First-principles data

Calculations on monoclinic LaSbS₃ (No. 14) with r²SCAN+D4 yield a volume of 28.2 Å³/atom.

With r²SCANh, we obtain for CaVSiO5 (P21/c) a volume of 11.2 Å³/atom.

Calculations on hexagonal InGaS₃ (No. 169) with r²SCAN+rVV10 yield a volume of 23.3 Å³/atom.

With r²SCAN, we obtain for Mg16GaAl12 (I-43m) a volume of 19.7 Å³/atom.

Calculations on triclinic PbNi₄O₈ (No. 2) with r²SCAN yield a volume of 12.6 Å³/atom.

Calculations on GaSb-I with r²SCAN+rVV10 yield a volume of 28.5 Å³/atom.

Calculations on OsSbS (P21/c) with HSE06 yield a volume of 18.3 Å³/atom.

With r²SCAN+rVV10, we obtain for hexagonal Ti₅Sb₃ (No. 193) a volume of 18.8 Å³/atom. When Ti5Sb3 (Pnma) is measured, the volume is 19.00 Å³/atom (diffraction).

Calculations on monoclinic CsAlTe₃ (No. 14) with r²SCAN yield a volume of 41.7 Å³/atom.

With r²SCAN+rVV10, we obtain for tetragonal Zr₃Al₂ (No. 136) a volume of 20.3 Å³/atom.

With r²SCAN, we obtain for MgPd2Si (Cmcm) a volume of 15.3 Å³/atom.

With r²SCAN, we obtain for hexagonal perovskite Ba₃MgIr₂O₉ a volume of 13.7 Å³/atom.